1. ScNaF4 [P4/mmm]: MS-PBEl mean atomic volume 12.1 Å3/atom; vs lab value: ScNaF4 (P31): volume = 12.50 Å³/atom (293 K, diffraction)
2. Mg2YAg [F-43m]: DFT-LDA mean atomic volume 20.7 Å3/atom
3. rubidium sodium titanium oxide (RbNaTiO3) [Cmcm]: DFT-LDA mean atomic volume 14.1 Å3/atom
4. scandium oxide (Sc6O) [P-31m]: optB88-vdW mean atomic volume 20.5 Å3/atom
5. Mg2AlSn intermetallic [I4/mmm]: HSE06 hybrid DFT mean atomic volume 21.1 Å3/atom
6. indium bismuth telluride (In2Bi2Te5) [P-3m1]: HSE06+D3(BJ) mean atomic volume 30.3 Å3/atom
7. ordered Rb2Te0.5Se0.5 [P4/mmm]: r2SCAN meta-GGA mean atomic volume 47.7 Å3/atom
8. AlS [P63/mmc], at 1.5 GPa: DFT-LDA mean atomic volume 19.8 Å3/atom
9. mercury zinc selenide (Hg2ZnSe3) [P3m1]: r2SCAN meta-GGA mean atomic volume 27.2 Å3/atom
10. Ni6GeSi2 [P-6]: rSCAN (remark: doubtful: it relaxed to a cell whose proportions differ from the given one's by over 8%) mean atomic volume 11.2 Å3/atom
11. Hf5Pd intermetallic [P4/mmm]: HSE06 hybrid DFT mean atomic volume 21.3 Å3/atom
12. barium silver bromide (BaAgBr3) [C2/m]: GGA-PBEsol mean atomic volume 32.4 Å3/atom